DFT results

anti-Ruddlesden-Popper Ca4Sb2O [I4/mmm] by HSE06 -> calculated minimum direct band gap 1.86 eV, calculated band-gap energy (incl. SOC) 1.37 eV, theoretical density 3.89 g/cm3, signed distance to the hull of all other phases (positive above) -66 meV/atom
Ge₂ON₂ [Cmc2₁] by r²SCAN -> calculated minimum direct band gap 3.52 eV
beta-Ga2Se3 [Cc] by HSE06 -> calculated minimum direct band gap 2.14 eV, calculated band-gap energy (incl. SOC) 2.08 eV; vs experiment: band gap = 1.98 eV (β, 300 K, electrical), band gap = 2.04 eV (β, 77 K, indirect, electroabsorption)
pyrite-type platinum dinitride by HSE06 -> calculated minimum direct band gap 2.82 eV
LiCoMnO4 [Imma] by r²SCAN -> calculated minimum direct band gap 1.34 eV
BaTi2O5 [C2] by HSE06 -> calculated minimum direct band gap 4.23 eV, calculated band-gap energy (incl. SOC) 3.70 eV; vs experiment: optical gap = 3.4 eV (roughly, at an unstated temperature, from the optical absorption edge, on a single crystal)
BaSrGdBiO₆ [P1̄] by HSE06 -> calculated minimum direct band gap 3.78 eV, calculated band-gap energy (incl. SOC) 3.54 eV
LaZn3As3 [Pnma] by HSE06 -> calculated minimum direct band gap 0.58 eV, calculated band-gap energy (incl. SOC) 0.36 eV
Sc3BO6 [Pnma] by HSE06+D3 -> calculated minimum direct band gap 6.39 eV, theoretical density 3.79 g/cm3, signed distance to the hull of all other phases (positive above) 26 meV/atom
AgIn₃As₂Se₂ [P4̄m2] by HSE06+D3 -> calculated minimum direct band gap 0.61 eV, calculated band-gap energy (incl. SOC) 0.51 eV, theoretical density 5.81 g/cm3, signed distance to the hull of all other phases (positive above) 11 meV/atom
Y2Si2O7 [P21/m] by HSE06 -> calculated minimum direct band gap 7.20 eV, theoretical density 4.06 g/cm3, signed distance to the hull of all other phases (positive above) 11 meV/atom; vs experiment: Y2Si2O7 (phase not stated): density = 4.06 g/cm³
AcMgAgP2 [P3m1] by HSE06 -> calculated minimum direct band gap 1.99 eV, calculated band-gap energy (incl. SOC) 1.35 eV
Bi2MoO6 [Cmce] by HSE06 -> calculated minimum direct band gap 1.19 eV
CaPbO₂ [Pmmn] by HSE06 -> calculated minimum direct band gap 1.70 eV, calculated band-gap energy (incl. SOC) 1.59 eV
SrZn₂O₃ [Immm] by r²SCAN -> calculated minimum direct band gap 2.53 eV
ordered CdSe₀.₇₅S₀.₂₅ [Pmn2₁] by HSE06+D3 -> calculated minimum direct band gap 1.78 eV, calculated band-gap energy (incl. SOC) 1.67 eV, theoretical density 5.55 g/cm3, signed distance to the hull of all other phases (positive above) 3 meV/atom
Ag2SiS3 [P21/c] by HSE06 -> calculated minimum direct band gap 2.71 eV, calculated band-gap energy (incl. SOC) 2.51 eV
Ca₂BiO₂(AsO₄) [Cmc2₁] by r²SCAN -> calculated minimum direct band gap 3.85 eV
ordered Zr₀.₇₅Ti₀.₂₅O₂ [I4̄2m] by HSE06 -> calculated minimum direct band gap 5.26 eV, calculated band-gap energy (incl. SOC) 5.20 eV, theoretical density 5.67 g/cm3, signed distance to the hull of all other phases (positive above) 34 meV/atom
HfZrO4 [Cmmm] by HSEsol -> calculated minimum direct band gap 5.35 eV, theoretical density 7.43 g/cm3, signed distance to the hull of all other phases (positive above) 66 meV/atom
BaSrHfSnO6 [F-43m] by HSE06 -> calculated minimum direct band gap 5.91 eV
M'-gadolinium orthotantalate by HSE06 -> calculated minimum direct band gap 6.09 eV, theoretical density 8.79 g/cm3, signed distance to the hull of all other phases (positive above) -59 meV/atom
Ba₄OF₆ [P4₂/nmc] by PBE0 -> calculated minimum direct band gap 5.82 eV, theoretical density 4.76 g/cm3, signed distance to the hull of all other phases (positive above) 13 meV/atom
MgS₂O₇ (magnesium disulfate) [P1̄] by HSE06 -> calculated minimum direct band gap 7.94 eV, theoretical density 2.42 g/cm3, signed distance to the hull of all other phases (positive above) -81 meV/atom
Ga₇Te₁₀ [R32] by HSE06 -> calculated minimum direct band gap 1.64 eV, calculated band-gap energy (incl. SOC) 1.49 eV
CaTiGeO₅ [C2/c] by HSE06 -> calculated minimum direct band gap 4.60 eV, calculated band-gap energy (incl. SOC) 4.52 eV, theoretical density 4.12 g/cm3, signed distance to the hull of all other phases (positive above) -21 meV/atom
GdNb₂O₆ [P1̄] by HSE06 -> calculated minimum direct band gap 1.42 eV
Bi₃SbS₆ [P2₁/m] by r2SCAN+D4 -> calculated minimum direct band gap 1.59 eV
NaCuSe [P4/nmm] by HSE06 -> calculated minimum direct band gap 1.29 eV
CdSbO₂F [P2₁/c] by HSEsol -> calculated minimum direct band gap 3.88 eV, calculated band-gap energy (incl. SOC) 3.86 eV, theoretical density 5.24 g/cm3, signed distance to the hull of all other phases (positive above) 23 meV/atom
ZnScCrS4 [Imma] by HSE06 -> calculated minimum direct band gap 2.03 eV
BaCu₂Te₂ [Pnma] by HSE06+D3 -> calculated minimum direct band gap 1.15 eV, calculated band-gap energy (incl. SOC) 0.99 eV, theoretical density 7.08 g/cm3, signed distance to the hull of all other phases (positive above) -29 meV/atom